Simulation summary

a learned potential, which relaxed it where DFT didn't predicts that YBaTe2 (P6_3/mmc) has a volume after relaxation with a machine-learning potential only of 33.97 Å³/atom, an energy of formation from structural optimisation using only a machine-learning force field of -1.775 eV/atom and a ML-predicted energy above hull at the ML-relaxed geometry of 50 meV per atom. DFT-r2SCAN predicts that Mg2BaSi2 (I4/mmm) has a r2SCAN square-wire resistivity ρ (w = 8 nm, T = 300 K) of 124.5 uOhm cm. DFT-HSE06 predicts that CuY2KS4 (Cmcm) has a formation energy of -1.87 eV/atom. r²SCAN+rVV10 gives LiCdSb (P63mc) a formation energy of -0.41 eV/atom. r²SCAN+rVV10 predicts that Be3Na4P3Br (P-6m2) has a ρ of 2.10 g/cm³ and a cohesion energy of 3.05 eV/atom. DFT-r2SCAN predicts that NbZn2Ga (I4/mmm) has a ρ of 7.79 g/cm³, a cohesion energy of 3.17 eV/atom and a DOS(E_F) of 0.387 per eV per atom. DFT-r2SCAN gives barium sulfate (I4_1/amd) a volume per atom of 14.4 Å³/atom. When BaSO4 (Pnma) is measured, the volume is 14.44 Å³/atom (293 K, diffraction). DFT-r2SCAN predicts that NbGaPb2O6 (Amm2) has a total magnetic moment per atom of 0.00 μB per atom. r²SCAN+rVV10 predicts that Sn2NaF5 (Ccce) has a ρ of 4.70 g/cm³, an energy above the convex hull of competing phases of 28 meV per atom and a cohesion energy of 4.15 eV/atom. Experiment gives Sn2NaF5 (tetragonal) a density of 4.24 g/cm³ (293 K). r²SCAN, of the electrons alone, at long wavelengths gives Cs2KLuF6 (Fm-3m) a refractive index anisotropy (Δn) of 0.000 and an optical index n of 1.480. DFT-r2SCAN predicts that TlAgTe (P4/nmm) has a total magnetic moment per atom of 0.00 μB per atom. DFT-HSE06 predicts that rubidium auride (Pm-3m) has a theoretical energy band gap of 0.16 eV. DFT-PBEsol gives Sn2AuSb7 (R3m) a total magnetic moment per atom of 0.00 μB per atom. DFT-r2SCAN predicts that LaCuS2 (P21/c) has a DOS effective mass of electrons m_de of 0.74 m_0, a lightest principal electron mass of 0.50 m_0, an electron effective mass in the heaviest direction of 1.74 m_0, a CB to CB+1 separation ΔE at the CBM k-point of 0.93 eV, a hole density-of-states effective mass of 0.84 m_0 and a minimum eigenvalue of the hole effective-mass tensor of 0.31 m_0. DD-r²SCANH with spin-orbit coupling gives RhAlO3 (P6_3/mmc) a theoretical energy band gap of 4.18 eV. DFT-HSE06 gives indium telluride chloride (Pm) a theoretical minimum direct energy gap of 2.38 eV. DFT-HSE06 gives CuLi4Cl5 (I4/mmm) a theoretical energy band gap of 3.47 eV. DFT-r2SCAN predicts that ReMo2Ta5 (P4/mmm) has a formation energy of -0.27 eV/atom. RPBE against the same mixture predicts that Hf3Ni3Sb4 (I-43d) (compare: mixture) has a RPBE energy relative to the mixture of competing phases of 27 meV per atom. r²SCAN+rVV10 with independent particles and HSE06's gap, at 589 nm gives Sr3B2Se6 (R-3c) an optical birefringence at λ = 589 nm (provided ħω is below the direct bandgap) of 0.439 and a refractive index at 589 nm (for photon energies below the direct gap) of 2.37. r²SCAN, harmonic predicts that TaSr3LiO6 (R-3c) has an average force constant of the Sr atoms from the r2SCAN meta-GGA of 130 N/m. DFT-HSE06 predicts that GaAg3Te2I2 (P-4m2) has a theoretical energy band gap of 1.01 eV. DFT-r2SCAN predicts that delafossite CuYO2 (R-3m) has a theoretical minimum direct energy gap of 2.95 eV. DFT-r2SCAN gives Cu3Na3As2 (R-3m) a ρ of 4.40 g/cm³, an energy above the convex hull of competing phases of -12 meV per atom and a cohesion energy of 2.96 eV/atom. optB86b-vdW predicts that PbCaBr4 (Fdd2) has a ρ of 4.58 g/cm³. DFT-PBEsol gives Pt3Mg2Sr (P6/mmm) a ρ of 10.46 g/cm³ and a DOS(E_F) of 0.43 per eV per atom. DFT-r2SCAN predicts that PbTeF6 (Fdd2) has a highest longitudinal piezoelectric stress constant of 0.54 C/m², a hydrostatic piezoelectric charge coefficient of 11.5 pC/N, a minimum principal strain per unit electric field along the polar axis of -4.1 pC/N and a maximum thickness-shear electromechanical coupling coefficient k² of 1.6 %. anisotropic Eliashberg theory in PBEsol predicts that NaIn2Sn (P4/mmm) has a critical temperature within the anisotropic Migdal–Eliashberg formalism of 2.3 K. r²SCAN+rVV10 predicts that KLiPdSb2 (Cmcm) has an ε(0) of 29.5. r²SCAN+rVV10 predicts that Y2CI (P6_3/mmc) has an energy width of the hyperbolic regime of 0.29 eV, a chroma of 5, a L* value of 61, an a* of -5, a b* of 1 and a minimum plasma energy over polarizations of 1.54 eV. DFT-r2SCAN predicts that sodium tellurite (Cc) has a theoretical minimum direct energy gap of 3.17 eV. DFT-r2SCAN gives UBa2O2Cl2F4 (C2/m) a theoretical energy band gap of 1.42 eV.